Simulation summary

Formula & Space group & Case & Theory & Remark & Result & experimental value \\
\hline
trigonal Ti$_2$CrCN$_2$ & No. 156 & - & MACE-MPA-0 (machine-learned potential) & - & V/N 9.1 Å3/atom & - \\
Al6N5P & P3m1 & +1% biaxial strain in the (0001) plane & RPBE & - & average DOS within approximately ±0.4 eV of the Fermi level 0.058 states/eV per atom & - \\
Pd2Ni2GeSi3 & Pm & -1% biaxial strain in the (001) plane & PBEsol & - & average DOS within approximately ±0.2 eV of the Fermi level 0.349 states/eV per atom & - \\
CaEuTi2O6 & I-42m & - & MACE-MPA-0 (machine-learned potential) & - & V/N 11.9 Å3/atom & - \\
tetragonal TaO$_4$ & No. 124 & - & r2SCAN & - & V/N 10.5 Å3/atom & - \\
trigonal NbWCN & No. 156 & - & PBE & - & V/N 10.8 Å3/atom & - \\
GaSb & - & same cell size and shape as GaBi & PET-MAD-S 1.6 (machine-learned potential) & without LO-TO splitting & highest Γ-point phonon frequency 192 1/cm & unstrained GaSb (zinc blende, F-43m): highest zone-centre phonon = 225.6 cm⁻¹ (Raman scattering) \\
Cs5Cl3Br2 & Immm & - & PBEsol & doubtful & m$_h$* (harmonic average over directions) 1.465 mₑ & - \\